Computed values

Ca3SeO6 (R-3)
functional: PBEsol
volume: 12.1 Å³ per atom

GeCl4 (C2/c), at 3 GPa
functional: rVV10
volume: 23.5 Å³ per atom
measured: GeCl4 (P21/c) at ambient pressure: volume = 29.76 Å³/atom (193 K, diffraction)

GaAlNP (P3m1), +3% uniaxial strain along [0001]
functional: SCAN+rVV10
volume: 15.7 Å³ per atom

Ba3CaSi8 (barium calcium silicide) (R32)
functional: HSE06
volume: 24.3 Å³ per atom

intermetallic CaAg2In (I4/mmm)
functional: MACE-MPA-0 (machine-learned potential)
volume: 22.1 Å³ per atom

Sr2Ca2SbBiO (I4mm), +2% uniaxial strain along [001]
functional: r2SCAN
volume: 28.6 Å³ per atom

FeCoNi2 (P4/mmm), +1% biaxial strain in the (001) plane
functional: MACE-MPA-0 (machine-learned potential)
volume: 11.3 Å³ per atom

MgHgSe2 (magnesium mercury selenide) (I-42d)
functional: MACE-MPA-0 (machine-learned potential)
volume: 29.0 Å³ per atom

AsSCl (P3m1)
functional: rev-vdW-DF2
volume: 22.4 Å³ per atom

HfNi2P2 (P-3m1)
functional: HSE06
volume: 14.1 Å³ per atom

Mn2AuGe (manganese gold germanide) (P4/mmm)
functional: HSE03
volume: 17.0 Å³ per atom

CsRbZn2As2 (cesium rubidium zinc arsenide) (P-3m1)
functional: r2SCAN
volume: 29.6 Å³ per atom

Al4PAsSb2 (P-4m2)
functional: r²SCAN-L
volume: 25.2 Å³ per atom

Ca3ZnO (calcium zinc oxide) (Pm-3m)
functional: rMS-RPBEl
volume: 23.6 Å³ per atom

intermetallic WRhPtNi (I-4m2)
functional: r²SCAN+rVV10
volume: 13.6 Å³ per atom

YScInN3 (Imm2), -0.5% biaxial strain in the (001) plane
functional: PET-OMat-S (machine-learned potential)
volume: 13.0 Å³ per atom

GaAlN2 (gallium aluminum nitride) (R-3m), at 1.5 GPa
functional: PBEsol
volume: 8.8 Å³ per atom

intermetallic AlAg2 (I4/mmm)
functional: HSE06
volume: 16.6 Å³ per atom

Ba2AuP (barium gold phosphide) (Fm-3m)
functional: PBEsol
volume: 28.9 Å³ per atom

cubic SrTiO3 (Pm-3m)
functional: LDA
volume: 11.5 Å³ per atom
measured: volume = 11.91 Å³/atom (diffraction)

half-Heusler TaIrGe
functional: PBEsol
volume: 17.7 Å³ per atom

intermetallic Ba3Bi2 (P-3m1)
functional: HISS
volume: 46.7 Å³ per atom

In2Sb (indium antimonide) (P63/mmc)
functional: rev-vdW-DF2
volume: 28.3 Å³ per atom

rock-salt MgSe, +3.6% uniaxial strain along [001]
functional: PBEsol
volume: 20.6 Å³ per atom

Hf3S3SeTe2 (P31m)
functional: r²SCAN+D3(BJ)
volume: 25.9 Å³ per atom

TaAu5 (C2/m)
functional: PBEsol
volume: 17.1 Å³ per atom

intermetallic MnFePt2 (I-4m2)
functional: AM05
volume: 13.5 Å³ per atom

MgScV2N (P4/mmm)
functional: r²SCAN+SOC
volume: 14.2 Å³ per atom

3R-AgAlO2, -2.25% uniaxial strain along [1-100]
functional: r2SCAN
volume: 10.8 Å³ per atom
measured: unstrained AgAlO2 (P63/mmc): volume = 11.09 Å³/atom (diffraction)

Mg2AlIn3Se8 (magnesium aluminum indium selenide) (R-3m)
functional: PET-OMAD-S (machine-learned potential)
volume: 24.8 Å³ per atom

MnGaGe (manganese gallium germanide) (P4/nmm)
functional: HSE06
volume: 17.4 Å³ per atom

SnSi3 (tin silicide) (R-3m)
functional: PBEsol
volume: 23.3 Å³ per atom